Calculated properties

Q: What does PBEsol give for corundum V₂O₃ in R3̄c?
A: The largest local magnetic moment (spin contribution) is 0.802 μ_B.
As measured, it has an ordered moment of 1.2 μB (for V).

Task: estimate the LDA result for the (112̄0) facet of R8 Ge in R3̄ (7.5 Å film, hydrogen-capped).
Answer: calculated lowest direct bandgap 1.147 eV

Q: What does PET-OMAD-S (machine-learned potential) give for the neutral N vacancy (V_N) (next to 6 In) in cubic ordered Sc₀.₂₅In₀.₇₅N in Pm3̄m (32-atom cell, from the pure elements)?
A: The E_form is 1.28 eV.

Task: estimate the PBEsol result for the (112̄0) facet of hexagonal AgAl₃ in P6̄m2 (7.2 Å film).
Answer: E_vac − E_F 4.13 eV

Q: What does SevenNet-0 (machine-learned potential) give for a neutral Li-on-Nb antisite in ferroelectric LiNbO3 in R3c (40-atom cell, from the pure elements)?
A: The E_form is 10.90 eV.

Task: estimate the r2SCAN result for the (112̄0) facet of wurtzite GaP in P6₃mc (7.6 Å film).
Answer: calculated bandgap 2.05 eV
In the lab, GaP (P63mc) shows a band gap of 2.19 eV (nanostructure, film, 10 K, photoluminescence excitation).

Task: estimate the PBE result for the neutral Si vacancy (V_Si) (site 2 of 4) in trigonal ordered Sn₀.₂Si₀.₈C in P3m1 (30-atom cell) (remark: doubtful: the moment doesn't fit the electron count, so bands are partly filled on this k-mesh).
Answer: calculated maximum bandgap in the neighbourhood of the Fermi energy 0.305 eV and calculated HOMO-LUMO energy gap ΔE_HL 0.000 eV

Q: What does PBE+D3(BJ) give for Cs4Si2As3P in Cm?
A: The hole effective mass (harmonic mean over directions) is 0.657 m0.

Q: What does PBEsol give for the (100) facet of B-type Sc₂O₃ (10.8 Å film)?
A: The average nearest-neighbor distance is 2.053 Å, the extent of the slab's atomic coordinates along the surface normal is 9.765 Å and the minimum interatomic distance is 1.999 Å.

Task: estimate the LDA result for the (010) facet of thenardite-type Ag₂SO₄ (5.7 Å film).
Answer: IP 6.52 eV

Task: estimate the PW91 result for an As atom occupying a Si lattice site (As_Si) (next to 3 Ge, 2 Si and 5 W) in orthorhombic W₃GeSi₅ in Fmm2 (1 in 15).
Answer: average DOS within approximately ±0.4 eV of the Fermi level 0.189 states/eV per atom

Q: What does r2SCAN+D3(BJ) give for As substituting for S (next to 1 Mo and 2 Ti) in TiMo2TaS8 in Pmm2 (1 in 32)?
A: The lattice parameter a is 3.235 Å, the unit-cell edge length b is 12.22 Å, the cell parameter along the c axis is 5.649 Å, the average distance from the impurity site to the 3 nearest atoms is 2.676 Å and the ΔV_atom/V_atom is 0.237 %.

Task: estimate the PBEsol result for the neutral Si self-interstitial (Siᵢ) in orthorhombic CoNi₃Si₈ in Cmmm (24-atom cell, from the pure elements).
Answer: E_form 4.30 eV

Task: estimate the PBE+D3(BJ) result for trigonal In₂GaN₃ in P3m1.
Answer: calculated HOMO-LUMO energy gap ΔE_HL 0.035 eV

Task: estimate the PBEsol result for a neutral H interstitial (Hᵢ) in orthorhombic ordered Sn₀.₂₅Si₀.₇₅O₂ in Cmmm (24-atom cell, from the pure elements).
Answer: E_form 2.82 eV

Task: estimate the PBEsol result for the (0001) facet of hexagonal TiGe in P6₃/mmc (15.2 Å film) (remark: doubtful: it includes the strain energy of another functional's geometry).
Answer: surface formation energy 1.40 J/m²